Computed values

* carobbiite (FK), at 15 GPa: DFT (PBEsol) shear modulus (Hill average) 23.35 GPa, Young's modulus (Hill average) 65.00 GPa, elastic constant C11 226.0 GPa, elastic constant C12 37.34 GPa, elastic constant C44 4.04 GPa; vs experimental value: FK (Fm-3m) at ambient pressure: Young's modulus = 41 GPa, C11 = 64.9 GPa (single crystal, 300 K), C12 = 14.6 GPa (single crystal, 300 K), C44 = 12.5 GPa (single crystal, 300 K); FK (rock salt, Fm-3m) at ambient pressure: shear modulus = 16.7 GPa (295 K, Hill average of single-crystal constants, ultrasonic pulse)
* NaCl-type CsI: DFT (PBEsol) shear modulus (Hill average) 4.48 GPa, Young's modulus (Hill average) 11.71 GPa, elastic constant C11 25.05 GPa, elastic constant C12 2.60 GPa, elastic constant C44 2.15 GPa, highest zone-centre vibration of the computed cell 64.70 cm⁻¹; vs experimental value: CsI (CsCl type, Pm-3m): shear modulus = 7.3 GPa; CsI (cubic, Pm-3m): Young's modulus = 18 GPa (293 K, polycrystal average from single-crystal data)
* ScY2AlN4 in Cmmm: PET-OMAD-S (machine-learned potential) shear modulus (Hill average) 115.4 GPa, Young's modulus (Hill average) 283.0 GPa, Poisson's ratio (Hill average) 0.227, longitudinal speed of sound in a polycrystal 7.973 km/s, transverse speed of sound in a polycrystal 4.741 km/s, elastic Debye temperature 675.8 K
* antifluorite Na2O, at 2.5 GPa: PET-OMAD-S (machine-learned potential) shear modulus (Hill average) 32.58 GPa, Young's modulus (Hill average) 82.64 GPa, elastic constant C11 117.9 GPa, elastic constant C12 30.23 GPa, elastic constant C44 26.67 GPa, Poisson's ratio (Hill average) 0.268